DFT results

C10HgMn2O10 (space group P-1), at 3 GPa by sX-LDA -> computed energy gap 3.21 eV
C2H4N2Se2 (space group P2_1/c) by r²SCAN+D3(BJ) -> computed energy gap 1.92 eV
InGa3P4 (space group P3m1), -3% biaxial strain in the (10-10) plane by GFN1-xTB (tight binding) -> energy relative to the unstrained structure 19.64 meV/atom, average in-plane stress (tensile positive) -4.667 GPa
Be2S5Zn3 (space group R3m) by r²SCAN -> directionally averaged hole effective mass (harmonic mean) 0.521 m0
Co2Ga3Mn (space group P4/mmm) by AM05 -> N(E) within ~0.2 eV of EF 0.443 states/eV per atom, spin polarization near the Fermi level -7.98 %, largest single-site spin moment (m_max) 2.314 μB
F6Na2Te (space group P312) by GGA-PBEsol -> median photon energy of the optical transitions 7.809 eV
UAu2 (space group Cmcm) by rVV10 (remark: doubtful: it includes the strain energy of another functional's geometry) -> formation energy from the elements -0.14 eV/atom
YAB (Al3B4O12Y) (space group R32), at 8 GPa by PET-OMat-S (machine-learned potential) -> atomic volume 8.9 Å³/atom; vs lab value: Al3B4O12Y (R32) at ambient pressure: volume = 9.02 Å³/atom (diffraction)
CoHfPtZr (space group F-43m) by GGA-PBEsol -> atomic volume 16.8 Å³/atom
CrCsTe2 (space group R3m), +1% biaxial strain in the (0001) plane by DD-r²SCANH -> largest single-site spin moment (m_max) 3.427 μB
MgCrF5 (space group C2/c), spins parallel by r²SCAN -> largest single-site spin moment (m_max) 2.737 μB
high-temperature barium metasilicate by LDA -> computed energy gap 4.53 eV